DFT results

titanium indium carbide TiIn3C3 (space group #194), lattice fixed to that of ScIn3C3 by GGA-PBEsol → density of states within about 0.4 eV of the Fermi level 0.423 states/eV per atom, spin polarisation near the Fermi level 44.30 %, shear modulus (Hill average) 31.88 GPa, Young's modulus (Hill average) 86.92 GPa, elastic constant C11 174.8 GPa, elastic constant C12 135.0 GPa
Zr4Ir4Si3Ge (space group #6) by PET-OMat-S (machine-learned potential) → formation energy -1.07 eV/atom
In2TeSe (space group #187) by PET-OMat-S+D3(BJ) (machine-learned potential) → formation energy -0.37 eV/atom
C3H9ISn (space group #11) by HSE06+D3 → volume 14.2 Å³/atom
Pt-Cu compound Pt4Cu3 (space group #146) by HSE06 → density of states within about 0.2 eV of the Fermi level 0.414 states/eV per atom
Au3Cu3P2S8 (space group #1) by GGA-PBEsol → formation energy -0.17 eV/atom
silver cadmium bismuth oxide Ag3Cd2BiO6 (space group #12) by GGA-PBEsol → density of states within about 0.4 eV of the Fermi level 0.243 states/eV per atom, shear modulus (Hill average) 21.52 GPa, Young's modulus (Hill average) 60.28 GPa, Poisson's ratio (Hill average) 0.401, longitudinal speed of sound in a polycrystal 4.133 km/s, transverse speed of sound in a polycrystal 1.682 km/s
Mg2ZnGeO4 (space group #12) by GGA-PBEsol → hole mass (harmonic mean over directions) 1.578 m_e, shear modulus (Hill average) 69.87 GPa, Young's modulus (Hill average) 181.7 GPa, median energy of the optical transitions 6.219 eV, Poisson's ratio (Hill average) 0.300
Cs2Ba2PAs (space group #99) by HSE06 → onset of strong absorption (10 per μm) 2.495 eV, reflectance at 589 nm 26.84 %, refractive index at 589 nm 3.147, extinction coefficient at 589 nm 0.088, refractive index at 193 nm 1.164, extinction coefficient at 193 nm 1.182
lanthanum iridium silicide LaIrSi (space group #198) by GGA-PBEsol → volume 21.4 Å³/atom [measured: volume 21.47 Å³/atom (diffraction)]
niobium(IV) sulfide (space group #166), -2% uniaxial deformation along [11-20] by r²SCAN+rVV10 → theoretical band gap 0.00 eV [measured: unstrained NbS2 (P63/mmc): band gap 0 eV (a metal, no gap)]
Cs2SI2Br4 (space group #139) by SCAN → volume 36.7 Å³/atom
InB2N3 (space group #176), external pressure of 1 GPa by LDA → theoretical band gap 1.75 eV
B-ditantalum pentoxide (space group #15), +0.75% uniaxial deformation along [100] by r²SCAN → volume 12.1 Å³/atom [measured: unstrained Ta2O5 (Pmmm): volume 12.73 Å³/atom (diffraction)]
Pb5STe4 (space group #166), +2.25% biaxial strain parallel to (11-20) by r²SCAN → volume 34.0 Å³/atom
W-Rh compound WRh (space group #51) by HSEsol → density of states within about 0.4 eV of the Fermi level 0.410 states/eV per atom